DFT results

L10 NiFe, (001) biaxial strain, ε = -3% / PBEsol / atomic volume: 10.4 Å³/atom [experiment: unstrained NiFe (P4/mmm): volume 11.49 Å³/atom (diffraction)]
orthorhombic WMn (Cmmm, #65) / LDA / atomic volume: 13.1 Å³/atom
tetragonal PbTi₂SnO₆ (P4/mmm, #123) / PBEsol / atomic volume: 12.0 Å³/atom
GaAl3N4 (P-43m) / PET-OMAD-S (machine-learned potential) / atomic volume: 10.7 Å³/atom
monoclinic SnPtS₂Se₂ (C2/m, #12) / rVV10 / atomic volume: 23.8 Å³/atom
cubic Sn₃Si₅ (P4̄3m, #215) / r2SCAN / atomic volume: 25.2 Å³/atom
double perovskite Ba₂MnMoO₆ (Fm3̄m, #225) / MACE-MPA-0 (machine-learned potential) / atomic volume: 14.5 Å³/atom [experiment: volume 13.62 Å³/atom (diffraction)]
Cu6InSn (P4/mmm) / PBE+D3(BJ) / atomic volume: 14.1 Å³/atom
orthorhombic V₂HfTa₂C₅ (Immm, #71), (010) biaxial strain, ε = -0.8% / PET-OMat-S (machine-learned potential) / atomic volume: 10.5 Å³/atom
anatase-type SnO2 (I41/amd), +2.4% biaxial strain in the (001) plane / PBEsol / atomic volume: 14.1 Å³/atom [experiment: unstrained SnO2 (P42/mnm): volume 11.91 Å³/atom (diffraction)]
trigonal Ti₃NbAl₂C₂ (P3m1, #156) / SevenNet-l3i5 (machine-learned potential) / atomic volume: 14.2 Å³/atom
ZnSnO2 (P4mm) / r²SCAN+D3(BJ) / atomic volume: 16.7 Å³/atom
α-caesium chloride, (111) biaxial strain, ε = +0.5% / PBEsol / atomic volume: 33.7 Å³/atom [experiment: unstrained CsCl (Pm-3m): volume 35.04 Å³/atom (diffraction)]
rhombohedral In₃GaSe₂S₂ (R3m, #160) / BLYP+D3 / atomic volume: 28.0 Å³/atom
rhombohedral B₇N₄P₃ (R3m, #160), (0001) biaxial strain, ε = -0.75% / PET-MAD-S 1.6 (machine-learned potential) / atomic volume: 8.2 Å³/atom
HgZnSe2 (R3m), -1% biaxial strain in the (0001) plane / PET-OMat-S (machine-learned potential) / atomic volume: 26.7 Å³/atom